Computed values

At the r²SCAN level, NaO6Sn2Y (P4/mmm) shows a volume of 12.8 Å³/atom.
At the OFR2 level, Ge2NbSc2Ti (P-4m2) (+1.5% biaxial strain parallel to (001)) shows a density of states within about 0.2 eV of the Fermi level of 0.712 states/eV per atom.
According to AM05, I6MgNaSc (P312) (remark: doubtful) has a hole mass (harmonic mean over directions) of 1.067 m_e.
According to r²SCAN, δ-Ga3Ni5 has a volume of 11.5 Å³/atom. Experiment gives Ga3Ni5 (Cmmm) a volume of 11.92 Å³/atom (diffraction).
At the HSE06 level, Co2Ga2Sc (I4/mmm) (remark: doubtful: it includes the strain energy of another functional's geometry) shows an energy of formation of -0.13 eV/atom.
According to LDA, cubic perovskite BaO3Sn (at a pressure of 2 GPa) has a bulk modulus of 170 GPa. In experiments on BaO3Sn (cubic, Pm-3m) at ambient pressure, the bulk modulus is 146 GPa (ceramic).
According to HSE06, CrP2 (P6_3/mmc) has an energy of formation of -0.03 eV/atom.
At the r²SCAN level, Mg2Co2Pb (P4/mbm) shows a net moment of 0.57 μB/atom.
According to r²SCAN, cotunnite (Cl2Pb) (Pnma) has a calculated smallest direct gap of 4.446 eV. When it is measured, the band gap is 4.86 eV (probably a direct gap, at an unstated temperature, from optical spectra, on microcrystals embedded in NaCl).
At the r²SCAN level, Mg5ZnSe3Te3 (P3m1) (+1.5% biaxial strain in the (11-20) plane) shows a mean electron mass of 0.20 m_e.
According to HISS, a sheet of USbAsO6 (+1% biaxial strain in its plane) has a calculated smallest direct gap of 4.617 eV.
At the PBEsol level, Mg3Hg5S7Se (P3m1) (on the lattice of Cd3Hg5S7Se) shows a calculated band gap of 0.00 eV.
According to PET-OMAD-S+D3(BJ) (machine-learned potential), C4Cl4S3 (P-1) (at a pressure of 1 GPa) has a volume of 17.8 Å³/atom. Measurements on C4Cl4S3 (P-1) at ambient pressure find a volume of 21.18 Å³/atom (180 K, diffraction).
According to r²SCAN, SrIr2P2 (I4/mmm) has a lattice constant a of 3.943 Å, a lattice constant c of 12.02 Å, a density of 9.489 g/cm³, a mean distance to the nearest neighbour of 2.541 Å, a shortest distance from Sr to its first shell of neighbours of 3.271 Å and a longest distance from Sr to its first shell of neighbours of 3.594 Å.
At the HSE12s level, Al3B2N4P (I-4m2) shows a calculated band gap of 2.14 eV.
At the GW (G₀W₀@r2SCAN) level, Ge2O6Sn3Zn (P4mm) (at a pressure of 2 GPa) shows a calculated band gap of 1.02 eV.
At the MACE-MPA-0 (machine-learned potential) level, AgLa2LiO2Te2 (P-4m2) shows an energy of formation of -2.18 eV/atom.
According to HSE06, O8ScSe2Tl (P-3m1) (same cell size and shape as ScTlS2O8) has a calculated band gap of 5.68 eV.
At the r²SCAN level, HfNW2 (P4/nmm) shows a volume of 13.9 Å³/atom.
At the rev-vdW-DF2 level, BI3 (P63/m) (at 4 GPa) shows a hole mass (harmonic mean over directions) of 0.615 m_e.
According to rev-vdW-DF2, MgS4Sc2 (R-3m) (remark: without LO-TO splitting) has a top optical phonon of 460 cm-1.
According to LC-ωPBE, KNaRbSb (P6_3mc) has a volume of 38.7 Å³/atom.
At the CHGNet 0.3.0 (machine-learned potential) level, Ba3ScAl2O9 (P-3m1) shows a bulk modulus of 114 GPa.
At the PBEsol level, Sc6BC (P2/m) shows an energy of formation of -0.12 eV/atom.
According to PET-OMat-S (machine-learned potential), Co6FePd (Cmmm) has an energy of formation of 0.04 eV/atom.
At the MACE-MPA-0 (machine-learned potential) level, Cu3Mo2Ni3 (P-6m2) (+1.2% [0001]/[11-20] shear strain) shows an energy relative to the unstrained cell of 0.341 meV/atom and a shear stress of 0.723 GPa.
At the PBEsol level, paraelectric LiNbO3 (R-3c) shows a bulk modulus of 152 GPa. Measurements on LiNbO3 (R3c) find a bulk modulus of 112 GPa.
According to PET-OMat-S (machine-learned potential), Mg3N2 (R-3c) has a volume of 12.3 Å³/atom.
According to MACE-MPA-0 (machine-learned potential), LuOPZn (R-3m) has a bulk modulus of 110 GPa.
According to PBEsol, Ba2N4PV (P4mm) has a density of states within about 0.2 eV of the Fermi level of 0.261 states/eV per atom, a spin polarisation near the Fermi level of -0.61 % and a largest spin moment on one atom of 0.681 μB.
At the r²SCAN level, AuPdV (Pmmm) (+2% strain applied along the [001] axis) shows a density of states within about 0.2 eV of the Fermi level of 0.716 states/eV per atom, an energy relative to the unstrained cell of 3.390 meV/atom and a uniaxial stress, positive in tension of 3.512 GPa.
According to LDA, GaMgZn (P6_3/mmc) has an energy of formation of -0.15 eV/atom.